- Na2ScInI4Br2 [P-1, no. 2]: r²SCAN (remark: without LO-TO splitting) highest phonon wavenumber at q = 0 (without LO–TO splitting) 225 cm-1
- Ni6BiSb [Cmmm, no. 65]: PBEsol+SOC near-Fermi-level density of states (DOS, window half-width ≈ 0.2 eV) 0.834 states/eV per atom
- MgCd2ZnTe4 [Amm2, no. 38]: PET-OMat-S (machine-learned potential) polycrystalline shear modulus in the Voigt-Reuss-Hill approximation 14.33 GPa, Hill Young's modulus EH 37.94 GPa, νH 0.324, polycrystalline longitudinal sound velocity 3.308 km/s, isotropic aggregate VS 1.690 km/s, Debye temperature from elastic wave velocities 173.8 K
- La2AsSe [P4/mmm, no. 123]: HISS bulk modulus K 76 GPa
- HfV3C2N2 [P3m1, no. 156], cell parameters taken from HfTa3C2N2: DFT-LDA near-Fermi-level density of states (DOS, window half-width ≈ 0.2 eV) 0.895 states/eV per atom, spin polarization P close to the Fermi level 8.81 %, largest atomic spin magnetic moment 0.361 Bohr magnetons
- fergusonite LaNbO4 [C2/c, no. 15], biaxially strained by -1.2% in the (001) plane: PET-OMAD-S (machine-learned potential) atomic volume 13.8 Å³ per atom [experiment: unstrained LaNbO4 (C2/c): volume 13.85 Å³/atom (diffraction)]
- PtSeS [P3m1]: rev-vdW-DF2 atomic volume 19.9 Å³ per atom
- SnS2 [R-3m]: rVV10 lattice parameter a 3.741 Å, c 52.63 Å, density 4.284 g/cc, mean NN distance 2.624 Å [experiment: a = 3.64, c = 53 Å (rhombohedral R-3m); SnS2 (berndtite, P-3m1): density 4.5 g/cm³ (synthetic)]